Computed values

Crystal	Space group	System	Theory	Remark	Result	lab value
Bi2Sb2SeSTe4	-	sheet	PBEsol	doubtful	electron affinity 4.2 eV	-
yttrium scandium nitride YSc4N5	Immm	Ti replacing Sc (TiSc) (site 1 of 2), 25% Ti doping	r2SCAN	-	lattice constant a 3.181 Å; lattice constant b 4.554 Å; lattice constant c 16.06 Å; mean distance from the doped site to its 6 nearest neighbours 2.199 Å; change in volume per atom -4.125 %	-
hafnium titanium niobium nitride HfTiNbN3	Imm2	(010) slab, t_film = 4.4 Å	r2SCAN	-	density of states within about 0.2 eV of the Fermi level 0.462 states/eV per atom	-
La6PbSn	P4/mmm	Ca substituting for La (next to 8 La, 2 Pb and 2 Sn), 4.17% Ca	PBE	-	density of states within about 0.4 eV of the Fermi level 1.223 states/eV per atom	-
Sn3ZnO4	Pmm2	-	HSE03	-	calculated widest gap near the Fermi level 0.929 eV; calculated gap between filled and empty levels 0.929 eV	-
GeNi3PdSi3	Pm	-	r2SCAN	doubtful: it includes the strain energy of another functional's geometry	energy of mixing from Ni4GeSi3 and Pd4GeSi3 in the Pm structure 21.98 meV/atom	-
Ge2O8SnZr	P-1	-	PBEsol	-	density 6.665 g/cm³; mean distance to the nearest neighbour 1.913 Å; lattice constant a 4.926 Å; lattice constant b 4.939 Å; lattice constant c 4.979 Å; mean distance from Sn to its 6 nearest neighbours 2.088 Å	-
ordered Sr2Hf0.5Ti0.5NbO6	I4/mmm	-	MACE-MPA-0 (machine-learned potential)	doubtful: the cell and its end members may not have kept one structure	energy of mixing from Sr2TiNbO6 and Sr2HfNbO6 in the P4/mmm structure -0.996 meV/atom	-
Al6BGaP8	P1	-	r2SCAN	-	mean distance from B to its 4 nearest neighbours 2.076 Å	-
CrFeSeTe(11-20) slab	P3m1	t_film = 3.9 Å	PBEsol	-	density of states within about 0.2 eV of the Fermi level 1.140 states/eV per atom; spin polarisation near the Fermi level -29.41 %; largest spin moment on one atom 2.467 μB	-
AlGaNP	R3m	Mg replacing Ga (MgGa), 14.3% Mg doping	LDA	doubtful: the moment doesn't fit the electron count, so bands are partly filled on this k-mesh	net spin moment of the cell 0.628 μB; largest spin moment on one atom 0.052 μB	-
BaZrO3	I4/mcm	-	PBE	-	lattice constant a 5.990 Å; lattice constant c 8.474 Å	-
ordered ZrSnS3.5Se0.5	Cm	neutral Sn self-interstitial (Sn_{i}), 24-atom supercell	r2SCAN	-	largest shift of a host atom 0.310 Å	-
PdNi4 intermetallic	R-3m	-	MACE-MPA-0 (machine-learned potential)	-	lowest optical phonon at the zone centre (negative if imaginary) 76.36 cm⁻¹	-
La3ScIn2	P-3m1	(10-10) surface, 9.6 Å film	PBE	-	density of states within about 0.2 eV of the Fermi level 1.161 states/eV per atom	-
Ga3As2Sb	P3m1	(11-20) surface, 4.1 Å film	PBEsol	-	mean distance to the nearest neighbour 2.440 Å; distance between the film's outermost nuclei 2.958 Å; shortest distance between two atoms 2.401 Å	-
potassium palladium chloride K2PdCl6	Fm-3m	(111) slab, t_film = 17.2 Å	HSE06@PBE	-	electron affinity 5.4 eV	-
AlHgInS2Se2	C2	Ag replacing Hg (AgHg), site fraction 1/5	r2SCAN	-	net spin moment of the cell 1 μB; largest spin moment on one atom 0.175 μB	-
rock-salt NSc	Fm-3m	-	r2SCAN	-	volume 11 Å³/atom	volume 10.94 Å³/atom (diffraction)
molybdenum gallium sulfide Mo4GaS8	F-43m	(001) slab, t_film = 14.5 Å	AM05	doubtful: it includes the strain energy of another functional's geometry	surface energy 0.5 J/m2	-
wurtzite MgTe	P63mc	-	PET-OMAD-S+D3(BJ) (machine-learned potential)	-	formation energy -0.8 eV/atom	formation enthalpy -208 kJ/mol (wurtzite (B4), 298 K)
CoGeNiSi(110) slab	Pmm2	t_film = 8.9 Å	r2SCAN	doubtful: it includes the strain energy of another functional's geometry	surface energy 1.1 J/m2	-
iron nickel boride Fe3NiB2	Fmm2	-	PBE	-	magnetic moment 1.0 μB/atom	-
calcium indium silicide CaIn2Si2	P4mm	Pb replacing In (PbIn) (site 1 of 2), 8.33% Pb doping	PBE	-	density of states within about 0.4 eV of the Fermi level 0.216 states/eV per atom	-